formula  symmetry  case  method  result  experiment
tetragonal Os4NbLu3  P4/mmm  -  r2SCAN+rVV10  G-modulus 90 GPa; Young's modulus of elasticity 233 GPa  -
hexagonal Mo3MgBaO8  P63mc  temperature: 300  Boltzmann equation in r2SCAN+U  κl,avg (300 K, phonon BTE, r2SCAN+U) 8.28 W/m·K; r2SCAN+U phonon thermal conductivity at 300 K in the direction of poorest heat conduction 3.46 W/m·K; lattice thermal conductivity anisotropy κ_max/κ_min at 300 K (r2SCAN+U) 3.1; mode-averaged phonon linewidth normalized by frequency at 300 K in r2SCAN with a Hubbard U correction 1.5 %; relative contribution of phonon coherences to the lattice thermal conductivity at 300 K (BTE, r2SCAN+U) 3.00 %  -
KBaBi  P63/mmc  -  r2SCAN  r2SCAN high-frequency relative permittivity 8.70  -
tetragonal Nb9Zr  P4/m  (501) facet  r2SCAN  surface energy per unit area 2.38 J/m2  -
tetragonal IrMo5B4  P4/m  -  r2SCAN  mass density 10.53 g cm⁻³; energy relative to competing phases 123 meV per atom; atomisation energy per atom 6.35 eV atom⁻¹; electronic DOS g(EF) 0.63 per eV per atom  -
rhombohedral ordered Hg0.5Cd0.5Te  R3m  (10-14) facet  r2SCAN  surface energy per unit area 0.24 J/m2  -
Bi4Ni2O9  P21/c  -  r2SCAN  computed direct gap Eg^dir 1.18 eV  -
rutile chromium(IV) oxide  -  -  r2SCAN+U  V/N 9.5 A^3/atom  volume = 9.50 Å³/atom (diffraction)